Computed values

* ordered Ga0.75Al0.25Sb (space group Pmm2), ε_[010] = -0.75%, uniaxial: GGA-PBEsol volume per atom 29 Å3/atom
* OsSr2H6 (space group Fm-3m): GGA-PBE volume per atom 12 Å3/atom
* AlCu (space group P-6m2): r²SCAN volume per atom 13 Å3/atom [experiment: AlCu (C2/m): volume = 14.03 Å³/atom (diffraction)]
* GaSbSeTe2 (space group R3m): PBE+D3(BJ) volume per atom 27 Å3/atom
* VTa2C3 (space group P-6): GGA-PBEsol volume per atom 11 Å3/atom
* ScGaN2 (space group R3m): r²SCAN volume per atom 13 Å3/atom
* Ag3InO2 (space group Cmme): DFT-LDA volume per atom 17 Å3/atom
* NbRb3O8 (space group I-42m): GGA-PBEsol volume per atom 17 Å3/atom
* monoclinic YLiO2 (space group P21/c), ε_[010] = -1.2%, uniaxial: GGA-PBEsol volume per atom 13 Å3/atom [experiment: unstrained YLiO2 (P21/c): volume = 12.87 Å³/atom (diffraction)]
* CuZr (space group Pm-3m), -0.5% uniaxial strain along [110]: EAM (force field) volume per atom 17 Å3/atom
* CoFe4 (space group Fmmm), ε_[100] = +3%, uniaxial: GGA-PBEsol volume per atom 11 Å3/atom
* A15 trivanadium silicide, under biaxial strain of +0.5% in the (111) plane: GGA-PBEsol volume per atom 13 Å3/atom [experiment: unstrained V3Si (Pm-3n): volume = 13.03 Å³/atom (diffraction)]
* Zr2PbBaO6 (space group Pmm2), ε_[001] = +1.5%, uniaxial: vdW-DF volume per atom 16 Å3/atom
* Zn2SnMgO4 (space group P3m1): MACE-MPA-0 (machine-learned potential) volume per atom 14 Å3/atom
* Sn3HfS8 (space group R-3m): PET-OMat-S (machine-learned potential) volume per atom 24 Å3/atom
* beta-Sb2Te3 (space group C2/m): PBE+D3(BJ) volume per atom 31 Å3/atom [experiment: Sb2Te3 (R-3m): volume = 31.24 Å³/atom (diffraction)]